First-principles data

CoInSi (P21/m, No. 11) was studied in HSE06, where its lowest Γ-point phonon frequency excluding acoustic modes (imaginary reported as negative) equals 107.0 cm^-1.
In the lab, AgCl (Fm-3m) shows a volume of 21.33 Å³/atom (diffraction). Within PBEsol, B1 AgCl is found to have a cell volume per atom of 20.2 Å³/atom.
Within rev-vdW-DF2, 3R-TaS2 is found to have a density of electronic states g(E) within roughly 0.2 eV on either side of the Fermi level of 0.771 states/eV per atom and a mean magnitude of the group velocity on the Fermi surface of 2.643 10⁵ m/s.
Within PET-OMat-S (machine-learned potential), CuMoO4-III (P-1, No. 2) (remark: not the ground state; without LO-TO splitting) is found to have a highest Γ-point phonon frequency of 803 cm^-1.
Within PET-OMAD-S (machine-learned potential), In2BiSbTe4 (P2/m, No. 10) is found to have a cell volume per atom of 31.2 Å³/atom.
Within LDA, SrC2N2Se2 (C2/c) is found to have a cell volume per atom of 18.6 Å³/atom.
Li2CaMgCl6 (R3, No. 146) was studied in r2SCAN, where its formation energy per atom equals -2.28 eV per atom.
Within PET-OMAD-S (machine-learned potential), TiPd2 (I4/mmm, No. 139) (uniaxial strain ε = +2% along [100]) is found to have a lowest Γ-point phonon frequency excluding acoustic modes (imaginary reported as negative) of 137.6 cm^-1.
InGaAl4As6 (P3m1, No. 156) was studied in PET-MAD-S 1.6 (machine-learned potential), where its C44 equals 29.82 GPa, its Poisson's ratio (Voigt–Reuss–Hill average) equals 0.265, its Vickers hardness predicted by an empirical model equals 5.546 GPa, its polycrystalline longitudinal sound velocity equals 5.159 km/s, its vt (polycrystal) equals 2.918 km/s and its elastic Debye temperature θD equals 335.9 K.
Na2MnSnS4 (I-4, No. 82) (+1% (001) biaxial strain) was studied in r²SCAN+rVV10 (remark: doubtful: it relaxed to a cell whose proportions differ from the given one's by over 8%), where its magnetic moment equals 0.00 Bohr magnetons per atom.
PtCu3 (C2/m, No. 12) was studied in r2SCAN, where its avg. NN distance at the Cu site (12 neighbors) equals 2.611 Å.
Pd2AgCu3 (P4/mmm) was studied in LDA, where its cell volume per atom equals 12.9 Å³/atom.
Within PBEsol, AgHfPd2 (P4/mmm, No. 123) is found to have a density of electronic states g(E) within roughly 0.2 eV on either side of the Fermi level of 0.314 states/eV per atom, a mean magnitude of the group velocity on the Fermi surface of 6.601 10⁵ m/s, a GH of 56.65 GPa, a polycrystalline Young's modulus (Hill) of 152.7 GPa, a C11 of 210.5 GPa and a C12 of 178.1 GPa.
Ba4InGa5Si2 (Imm2, No. 44) was studied in PBEsol, where its incompressibility equals 44 GPa.
Within r2SCAN, MgLaScCd (F-43m, No. 216) (uniaxial strain ε = +2% along [100]) is found to have a cell volume per atom of 27.0 Å³/atom.
TlSbF4 (C2, No. 5) (-1% (001) biaxial strain) was studied in revTPSS, where its theoretical bandgap energy equals 4.41 eV.
Mg2ZnCdHf2O8 (Imm2) was studied in PBE0, where its incompressibility equals 147 GPa.
Z phase (TaCrN) was studied in HSE06, where its formation energy per atom equals -0.55 eV per atom.
In the lab, unstrained CuSbS2 (Pnma) shows a volume of 20.70 Å³/atom (diffraction). chalcostibite CuSbS2 (uniaxial strain ε = +1% along [001]) was studied in PET-OMat-S (machine-learned potential), where its cell volume per atom equals 21.3 Å³/atom.
SnZn4Se5 (I-4m2) was studied in PBEsol, where its cell volume per atom equals 24.7 Å³/atom.
When Lu2C3N6 (R-3c) is measured, the volume is 15.13 Å³/atom (293 K, diffraction). Within HSE06, Lu2C3N6 (R-3c, No. 167) is found to have a cell volume per atom of 15.4 Å³/atom.
Within LDA, Hf2CSn MAX phase (sheared by +6.75% between the [1-100] and [0001] axes) is found to have a density of electronic states g(E) within roughly 0.2 eV on either side of the Fermi level of 0.389 states/eV per atom.
CsBrCl2 (R-3m, No. 166) was studied in r2SCAN, where its conduction-band effective mass equals 1.09 m₀.
Within PBEsol, MgZr3 (I4/mmm, No. 139) (+0.75% (001) biaxial strain) (remark: without LO-TO splitting) is found to have a highest Γ-point phonon frequency of 265 cm^-1.
CaPtAgGe2 (I-4m2, No. 119) was studied in r2SCAN, where its formation energy per atom equals -0.53 eV per atom.
Within PBEsol, Ti3ReCo2 (P4/mmm, No. 123) (remark: without LO-TO splitting) is found to have a highest Γ-point phonon frequency of 332 cm^-1.
Experimentally, unstrained MgO (Fm-3m) has a volume of 9.34 Å³/atom (diffraction). Within PBEsol, periclase (MgO) (+2.4% (110) biaxial strain) is found to have a cell volume per atom of 9.7 Å³/atom.
Within PBEsol, CdHg4Se4Te (I-4m2, No. 119) (remark: without LO-TO splitting) is found to have a highest Γ-point phonon frequency of 177 cm^-1.
SnGeN2 (I-42d, No. 122) was studied in PBEsol, where its cell volume per atom equals 14.2 Å³/atom.
Within MACE-MPA-0 (machine-learned potential), NaZn2AlS4 (I-42m, No. 121) is found to have a lowest Γ-point phonon frequency excluding acoustic modes (imaginary reported as negative) of 88.43 cm^-1.
Within PBEsol, Au2InSn (Pm, No. 6) (remark: without LO-TO splitting) is found to have a highest Γ-point phonon frequency of 142 cm^-1.
Within PBEsol, Sn2Ge3SiN8 (R3m) (-0.75% uniaxial strain along [0001]) is found to have a cell volume per atom of 10.7 Å³/atom.